Computed values

With r2SCAN+D4, we obtain for the (110) surface of rutile-type SiO2 (11.9 Å thick) an ionisation energy of 8.3 eV. In the lab, SiO2 (amorphous) shows an ionisation energy of 9.4 eV.
Calculations on the (110) surface of CaYAsS (P4/mmm, no. 123) (11.4 Å thick) with revPBE yield an ionisation energy of 3.9 eV.
Calculations on the (110) surface of BC8 Ge (H-terminated 9.8 Å slab) with GGA-PBEsol yield an ionisation energy of 4.2 eV.
Calculations on the (11-20) surface of B2NP (P3m1, no. 156) (5.8 Å thick) with HSE06 yield an ionisation energy of 5.7 eV.
With WC, we obtain for a two-dimensional structure of InGa5Se3Te2S (remark: doubtful) an ionisation energy of 5.4 eV.
Calculations on a two-dimensional structure of alpha-GeS (layer number N = 1) with rVV10 yield an ionisation energy of 5.1 eV. Experiment gives GeS (orthorhombic (GeS-type, Pnma)) an ionisation energy of 5.7 eV (photoemission).
Calculations on the (010) surface of monoclinic ZrO2 (P21/c) (5.2 Å film) with GGA-PBE yield an ionisation energy of 3.8 eV.
Calculations on the (110) surface of 3C-SiC (H-terminated 15.4 Å slab) with rVV10 yield an ionisation energy of 5.2 eV.
With HSE06@PBE, we obtain for the (110) surface of Ta2O5 (Cmmm, no. 65) (7.3 Å thick) an ionisation energy of 7.8 eV.
With vdW-DF, we obtain for a two-dimensional structure of SiGe3H (Br substitution at the outermost H sites) an ionisation energy of 5.3 eV.
With GGA-PBE, we obtain for the (110) surface of YScInN3 (I4mm, no. 107) (4.7 Å thick) an ionisation energy of 3.6 eV.
With GGA-PBE, we obtain for the (10-10) surface of B8 MgTe (11.0 Å thick) an ionisation energy of 5.7 eV.
Calculations on the (110) surface of chalcopyrite CuGaSe2 (10.0 Å thick) with GGA-PBE yield an ionisation energy of 5.2 eV.
Calculations on the (010) surface of InAlN2 (Pna21, no. 33) (6.6 Å thick) with r²SCAN yield an ionisation energy of 5.7 eV.
Calculations on the (110) surface of zinc-blende ZnSe (F-43m) (15.9 Å film) with GGA-PBEsol yield an ionisation energy of 5.7 eV. In the lab, the (110) surface of ZnSe (F-43m) shows an ionisation energy of 6.82 eV ((110) face).
Calculations on the (010) surface of Sc3AlN4 (C2/m, no. 12) (7.7 Å thick) with BLYP yield an ionisation energy of 2.9 eV.
Calculations on the (001) surface of TiGe2O6 (C2) (5.8 Å film) with GGA-PBEsol yield an ionisation energy of 7.2 eV.
Calculations on the (110) surface of YAl2N3 (Cmc21) (5.0 Å film) with HSE06@PBE yield an ionisation energy of 4.2 eV.
With GGA-PBE, we obtain for the (11-20) surface of GeSi3 (P3m1) (3.9 Å film, hydrogen-capped) an ionisation energy of 5.6 eV.
Calculations on the (11-20) surface of HgSnCO (R3m, no. 160) (10.9 Å thick) with r2SCANh yield an ionisation energy of 5.8 eV.
With optB88-vdW, we obtain for the (010) surface of Sc5InN6 (C2/m, no. 12) (14.5 Å thick) an ionisation energy of 3.9 eV.
With HSE06@PBE, we obtain for the (010) surface of TaNbO5 (P21/m, no. 11) (7.7 Å thick) an ionisation energy of 7.7 eV.
With LDA, we obtain for the (11-20) surface of InAlSb2 (P3m1) (9.1 Å film) an ionisation energy of 5.1 eV.
Calculations on the (110) surface of zinc-blende GaP (F-43m) (5.8 Å film) with PBEsol+D3(BJ) yield an ionisation energy of 5.4 eV. Experiment gives it an ionisation energy of 5.98 eV (single crystal, (110) face, 1x1 surface).